Computed values

monoclinic O9 Tm1 V3 in C2/c; DFT-r2SCAN (remark: 4f moments left out); magnetic moment: 0.00 μB/atom
CeMnSi2 in Cmcm; DFT-r2SCAN; bulk modulus: 85 GPa
monoclinic Co4 Fe1 Ni8 in C2/m, (205) surface; DFT-r2SCAN; work function: 4.72 eV
rhombohedral O4 Sn1 Zn2 in R-3; DFT-HSE06; calculated band gap: 2.86 eV
LaAlS3 in Pnma; r²SCAN+rVV10; volume: 19.8 Å³/atom
monoclinic Ba2 Si1 Te4 in P2_1/m; HSE06+D3; volume: 34.9 Å³/atom
orthorhombic Mg11 Mn2 O13 in Immm; DFT-HSE06; magnetic moment: 0.00 μB/atom
tetragonal As2 Mn1 O2 Sr2 Zn2 in I4/mmm; DFT-r2SCAN; largest atomic moment: 3.92 μB; magnetisation: 0.00 T; size of the spin polarisation at Fermi level: 0.00 %; lead of parallel spins over the best other order: -5 meV per magnetic atom
Na2ZnF4 in Pbam, (111) surface; DFT-r2SCAN; surface energy: 0.50 J/m2
orthorhombic Al1 S6 Y3 in Cmc2_1; r²SCAN+rVV10; bulk modulus: 72 GPa
tetragonal Ag1 Ga2 P1 Se2 in I-4m2; r²SCAN+rVV10; formation energy: -0.49 eV/atom
cubic Co1 Nb1 O6 Sr2 in Fm-3m, (311) surface, treated as non-magnetic; r²SCAN+U; surface energy: 1.58 J/m2
triclinic Ga3 In28 O48 Sb1 in P-1; DFT-r2SCAN; shear modulus: 65 GPa; Young's modulus: 173 GPa
NbNiAl in Amm2, (013) surface; DFT-r2SCAN; surface energy: 2.45 J/m2
monoclinic Se3 Th1 Tl2 in P2_1/m; r²SCAN+rVV10; magnetic moment: 0.00 μB/atom
trigonal Al2 Mg2 Po5 in P-3m1; DFT-HSE06; calculated least direct gap: 0.26 eV; calculated band gap with spin-orbit coupling: 0.00 eV
hexagonal ordered In0.25Ga0.75Se in P6_3mc; r²SCAN+rVV10; bulk modulus: 31 GPa
ZnTi4N3 in P63/mmc; r²SCANh; calculated band gap: 0.00 eV
tetragonal As4 Si1 Sn1 Zn2 in I-4; r²SCAN+rVV10; shear modulus: 41 GPa; Young's modulus: 103 GPa
rhombohedral B1 Rb1 S2 in R-3c; DFT-HSE06; calculated band gap: 3.86 eV
orthorhombic N1 Sn1 Zr3 in Cmcm, (130) surface; DFT-r2SCAN; adsorption energy of whole H2O in r2SCAN: -0.95 eV
monoclinic Lu1 O4 Y1 in Cm; DFT-HSE06; calculated band gap: 5.86 eV
hexagonal Gd1 O2 Y1 in P6_3/mmc; BEEF-vdW; density: 6.16 g/cm³; energy above competing phases: 87 meV/atom; states at Fermi level: 0.37 per eV per atom
spinel Fe2GeO4; DFT-HSE06; volume: 10.7 Å³/atom [measured: volume = 10.63 Å³/atom (diffraction)]
tetragonal N4 Y1 Zr4 in I4/m; r²SCAN+rVV10; formation energy: -1.81 eV/atom
tetragonal Be1 P2 Sn1 in I-42d, (110) surface; the study of adsorption in HSE06+D4 (starting from r²SCAN's structures); adsorption energy of H by HSE06+D4: -0.77 eV
ZnSnAsP in I212121, (121) surface; DFT-r2SCAN; surface energy: 0.77 J/m2
orthorhombic Bi1 Cd1 Cl1 S2 in Pnma; r²SCAN+rVV10, without spin-orbit coupling, over all directions; electron effective mass: 0.43 m_e
orthorhombic Ca1 O3 in Aea2; DFT-HSE06; calculated band gap: 4.79 eV
monoclinic Ba8 Bi7 Ca8 La8 Nb1 O48 in C2/m; r²SCANh; calculated band gap with spin-orbit coupling: 3.67 eV; density: 6.62 g/cm³; energy above competing phases: 14 meV/atom
β-CaB4O7; a calculation of effective masses (r²SCAN on HSE06's structure, without spin-orbit coupling); distance from the electrons' edge to the other spin's: 0.00 eV; electrons' distance to the next band at their edge: 0.49 eV; holes' least distance to the next band, among the states near their edge: 0.00 eV; hole mass in the lightest direction: 2.22 mₑ; hole mass in the heaviest direction: 9.76 mₑ; distance from the holes' edge to the other spin's: 0.00 eV
tetragonal B2 Fe4 Mn1 Si1 in I4/mcm, (105) surface; DFT-r2SCAN; surface energy: 2.62 J/m2